Computed values

O3 W1 (space group P6322, #182) by DFT-HSE06 -> calculated VBM–CBM gap 2.4 eV [experiment: O3 W1 (phase not stated): band gap 2.8 eV (indirect, approximate)]
I3 Lu1 (space group P63/m, #176), +3.6% shear strain between [0001] and [11-20] by HSE06+D3 -> calculated VBM–CBM gap 3.3 eV [experiment: unstrained I3 Lu1 (R-3): band gap 4.2 eV]
Al1 Li1 Se2 (space group I-42d, #122) by DFT-r2SCAN -> calculated VBM–CBM gap 3.5 eV [experiment: Al1 Li1 Se2 (Pna21): band gap 3.6 eV (powder, optical band gap)]
Cu2 Ni1 Sn1 (space group P4/mmm, #123), -4.5% uniaxial strain along [110], other dimensions held by DFT-r2SCAN -> calculated VBM–CBM gap 0.0 eV
Ba1 Pb2 Se1 Te2 (space group Immm, #71) by AK13 -> calculated VBM–CBM gap 2.0 eV
Pt1 Pu1 (space group Cmcm, #63) by DFT-HSE06 -> calculated VBM–CBM gap 0.0 eV
In1 N8 Sc1 Y6 (space group C2/m, #12), +2% biaxial strain in the (001) plane by DFT-PBEsol -> calculated VBM–CBM gap 0.5 eV
C1 Cl1 N1 (space group Pmmn, #59), at 1.5 GPa by HSE06+D3 -> calculated VBM–CBM gap 7.0 eV